Computed values

formula	space group	system	method	remark	atomic volume [Å3/atom]	experimental value
Cu2ZnGa2S5	Cm	(010) biaxial strain, ε = +1.2%	SevenNet-l3i5 (machine-learned potential)	-	20	-
Nb3VAu2	P1	-	r²SCAN	-	17	-
Au4Ag2Cd3	C2/m	-	vdW-DF-cx	-	18	-
ZnFeO2	Pmmm	-	PET-OMat-S (machine-learned potential)	-	10	-
In3AlP2Sb2	P-4m2	-	MACE-MPA-0 (machine-learned potential)	-	29	-
scheelite lutetium orthovanadate	-	(110) biaxial strain, ε = -1.2%	MACE-MPA-0 (machine-learned potential)	-	12	unstrained LuVO4 (I41/amd): volume 12.80 Å³/atom (298 K, diffraction)
PbGe2Si5	Pmm2	P = 6 GPa	PET-OMat-S (machine-learned potential)	-	22	-
Ti4ZrTe10	P-3m1	-	rev-vdW-DF2	-	27	-
Ga13C2	R-3m	-	HSE06	-	20	-
Ba2SrCdTe4	Cmmm	-	r²SCAN	-	39	-
lead(II) sulfide (PbS)	Amm2	-	HSE06	-	33	PbS (Fm-3m): volume 25.86 Å³/atom (120 K, diffraction)
Ag4Cd2SiGeS8	Pm	(001) biaxial strain, ε = -2%	PBEsol	-	22	-
CoPd5	Cmmm	P = 7.5 GPa	PBEsol	-	14	-
UMn2Ge2	I4/mmm	(001) biaxial strain, ε = +2.4%	PBEsol	-	16	unstrained UMn2Ge2 (I4/mmm): volume 17.12 Å³/atom (diffraction)
In2AlAs2Sb	P-3m1	-0.5% biaxial strain in the (0001) plane	r²SCAN	-	23	-
Sr2CoReO6	I4/m	-	r²SCAN	doubtful	12	volume 12.30 Å³/atom (diffraction)
Y4P3Bi	Pm-3m	-	MS2	-	25	-
SiC2N4	Pn-3m	(111) biaxial strain, ε = +3.6%	PBEsol	-	21	-
Ta5WNb6	Immm	-	SevenNet-l3i5 (machine-learned potential)	-	18	-
C18H8N4O2	C2/m	P = 1 GPa	HSE06+D3	-	9	C18H8N4O2 (C2/m) at ambient pressure: volume 10.04 Å³/atom (296 K, diffraction)
La2AgAuSn4	Amm2	-	SG4	-	25	-
ScPt5Sb	P4/mmm	at 4.5 GPa	r²SCAN	-	17	-
Ir5Zn3	Cmmm	-	PBEsol	-	14	-
ZrSe5	Cmcm	-	rev-vdW-DF2	-	26	-
Fe6PtPdNi2	P4mm	(001) biaxial strain, ε = -4.5%	MACE-MPA-0 (machine-learned potential)	-	12	-
Mg2MoO5	Cmcm	-	WC	-	12	-
C4H21NO6	P2_1/m	P = 0.5 GPa	LDA	doubtful: the cell isn't fully relaxed	6	C4H21NO6 (P21/m) at ambient pressure: volume 8.33 Å³/atom (150 K, diffraction)
SnGe2C3Si2	P1	(001) biaxial strain, ε = -1.2%	r²SCAN	-	14	-
cubic tantalum monocarbide	-	-	TPSS	-	11	volume 11.04 Å³/atom (diffraction)
Mn2Fe3Co3	R-3m	-	r²SCAN	doubtful	12	-
Ba6Au3Sb2As	C2/m	C2/m configuration	r²SCAN	-	34	-
Hf3NbCN3	Amm2	(001) biaxial strain, ε = -1.5%	PET-OMAD-S (machine-learned potential)	-	11	-